First-principles data

We ran HSE06 on InCuCs2I6 in No. 225 (under an applied pressure of 2 GPa) and found that its theoretical energy gap is 0.00 eV. We ran HSE06 on NbZrBaKO6 in No. 216 (keeping the KBaTiNbO6 lattice) and found that its theoretical energy gap is 3.90 eV. We ran HSE06@PBE on ordered Cd0.75Zn0.25S in No. 6 ((001) in-plane biaxial strain of +0.5%) and found that its theoretical energy gap is 2.19 eV. When ZrSiO4 in Fmmm is calculated with HSE06@PBE, the theoretical energy gap is 5.91 eV. Experiment gives ZrSiO4 (phase not stated) a band gap of 6.5 eV (approximate). When Pb2ZrTiO6 in I4/m is calculated with r²SCAN, the theoretical energy gap is 2.44 eV. When BiAlCa2O6 in No. 225 (keeping the Sr2AlBiO6 lattice) is calculated with PBE (remark: doubtful: the gap is so narrow that the bands may be crossed or inverted), the theoretical energy gap is 0.10 eV. We ran r²SCAN on Sn2LaNaO6 in No. 121 and found that its theoretical energy gap is 2.75 eV. When HgCdBr2I2 in No. 115 (under uniaxial strain of -0.5% in the [110] direction) is calculated with B3LYP, the theoretical energy gap is 2.45 eV. When ScPO4 in I-4 (+2.4% biaxial strain in the (001) plane, other dimensions held) is calculated with PBEsol, the theoretical energy gap is 4.71 eV. Experiment gives unstrained ScPO4 (I41/amd) an optical gap of 7.5 eV (powder, exciton peak in VUV luminescence excitation spectrum). We ran PBE on ZnCa2N2 in No. 139 and found that its theoretical energy gap is 0.77 eV. In the lab, it shows a band gap of 1.6 eV (crystalline ZnCa2N2, powder). When CuNaO in No. 139 ((100) in-plane biaxial strain of -4.5%) is calculated with PBE, the theoretical energy gap is 1.29 eV. When MgHgZn2S4 in P3m1 (-2.4% biaxial strain in the (0001) plane) is calculated with GLLB-SC, the theoretical energy gap is 1.93 eV. We ran PBE on Bi2Pd3S2 in No. 12 and found that its theoretical energy gap is 0.00 eV. We ran PBEsol on Tl2Sc3La3C2 in No. 115 and found that its theoretical energy gap is 0.00 eV. We ran HSE06@PBE on MgCdZnSe3 in P3m1 and found that its theoretical energy gap is 1.79 eV. We ran PBE on Li5Sb in No. 155 ((0001) in-plane biaxial strain of +1.6%) and found that its theoretical energy gap is 0.00 eV. We ran HSE06@PBE on ZnSnO3 in R32 (+2.4% biaxial strain in the (0001) plane) and found that its theoretical energy gap is 2.53 eV. In the lab, unstrained ZnSnO3 (R-3) shows an optical gap of 3.7 eV (at an unstated temperature, by optical absorption). We ran revTPSS on In2GaB3N6 in Cm and found that its theoretical energy gap is 1.41 eV. We ran PBEsol on Ti2HfN3 in No. 164 (under uniaxial strain of -0.5% in the [0001] direction) and found that its theoretical energy gap is 0.00 eV. When CoPdGe2 in P21 (-3% biaxial strain in the (001) plane, other dimensions held) is calculated with vdW-DF-cx, the theoretical energy gap is 0.00 eV. When Ge2BiGaS5 in No. 156 is calculated with TASK, the theoretical energy gap is 0.55 eV. We ran SCAN on PdNi3 in No. 59 and found that its theoretical energy gap is 0.00 eV. We ran WC on AlYN2 in No. 156 and found that its theoretical energy gap is 1.89 eV. We ran GW (G0W0 from PBE) on Ga2Al2P3As in No. 6 (under an applied pressure of 1.5 GPa) and found that its theoretical energy gap is 1.90 eV.